{"formula": "Al5C3N", "sg": "P63mc, no. 186", "case": "-1% uniaxial strain along [11-20]", "xc": "LDA", "V/N [A^3/atom]": 11.1, "lab value": "unstrained Al5C3N (P63mc): volume = 11.22 Å³/atom (diffraction)"}
{"formula": "Pb2ZrTiO6", "sg": "Pm", "xc": "RS-DDH", "computed E_gap [eV]": 4.36}
{"formula": "L10 AuCu", "sg": "P4/mmm", "case": "-2.4% uniaxial strain along [001]", "xc": "r2SCAN", "density ρ [g cm⁻³]": 14.89, "mean nearest-neighbour distance [angstrom]": 2.697, "minimum first-shell distance around Cu [angstrom]": 2.697, "lab value": "unstrained AuCu (tetra-auricupride, P4/mmm): density = 15.03 g/cm³"}
{"formula": "PtCo4Pd", "sg": "P2/m", "case": "on the lattice of MnCo4Pd", "xc": "HSEsol", "remark": "doubtful: a control may not isolate what it is meant to, or may not be quite as described", "density of electronic states g(E) within roughly 0.2 eV on either side of the Fermi level [states/eV per atom]": 0.388, "spin polarization around the Fermi energy [%]": -38.56, "largest local spin magnetic moment μ_spin [μ_B]": 2.250}